Calculated properties

According to GFN1-xTB (tight binding), ordered W0.25Mo0.75Se2 (#187) (+0.75% [11-20] uniaxial strain) (remark: doubtful: it relaxed to a cell whose proportions differ from the given one's by over 8%) has a ΔE vs. the undeformed cell of 0.444 meV/atom and a uniaxial stress σ (positive in tension) of 0.959 GPa.
At the DFT (r2SCAN) level, Br6 Na2 Ru1 (#225) shows a net magnetization of 0.2 μB/atom.
According to hybrid DFT (HSE06), Ca1 In2 O4 (#63) ((100)-plane biaxial strain: +0.5%) has a lowest q = 0 optical phonon frequency ν_opt (minus sign if imaginary) of 52.55 cm⁻¹.
According to DFT-PBEsol, As1 Ba4 Br1 Cl1 Rh1 (#10) (remark: doubtful) has a harmonic average of the effective mass of holes over crystal directions of 0.974 m_0.
According to DFT (r2SCAN), Ag1 Mn4 Nb6 Pd1 (#139) has a calculated E_gap of 0.0 eV.
At the DFT (r2SCAN) level, As1 Be1 K2 P1 Rb2 (#160) shows a calculated E_gap of 1.2 eV.
According to BEEF-vdW, Bi4 Ge1 Te7 (#164) ([1-100]–[0001] shear strain: +3%) has a ΔE vs. the undeformed cell of 1.581 meV/atom and a stress in shear of 0.482 GPa.
At the DFT (r2SCAN) level, Ca3Cu2Zn2P4 (P-3m1) (-1.5% uniaxial strain along [0001]) shows a ΔE vs. the undeformed cell of 1.419 meV/atom and a uniaxial stress σ (positive in tension) of -1.642 GPa.
According to DD-RSH-CAM, α-quartz SiO2 (under 4 GPa pressure) has a calculated direct gap E_g,dir of 11.33 eV. Measurements on SiO2 (P42/mnm) at ambient pressure find an optical gap of 8.75 eV (single crystal, 290 K, optical absorption threshold).
At the r2SCAN+D3(BJ) level, ordered Ta0.25Nb0.75S2 (#12) (remark: without LO-TO splitting) shows a maximum zone-center phonon frequency (no LO-TO splitting) of 397 cm⁻¹.
According to hybrid DFT (HSE06), As2 Bi1 Ga1 In2 (#8) has a calculated E_gap of 0.0 eV.
According to WC, Al4 Ca3 Ga2 (#189) (remark: doubtful: it includes the strain energy of another functional's geometry) has a ΔH_f of -0.4 eV per atom.
According to r2SCAN+SOC, Al1 As1 Ga1 N1 (#160) has a ΔH_f of -0.4 eV per atom.
At the DFT (r2SCAN) level, P1 Sc4 Se3 (#221) ((111)-plane biaxial strain: -1%) shows a lowest q = 0 optical phonon frequency ν_opt (minus sign if imaginary) of 81.33 cm⁻¹.
According to hybrid DFT (HSE06), Au3 Fe6 Ir1 Rh2 (#12) has a ΔH_f of -0.2 eV per atom.
According to rVV10, Ni1 Te5 (#65) (under 1.5 GPa pressure) has a density of states within about 0.2 eV of the Fermi energy of 0.502 states/eV per atom.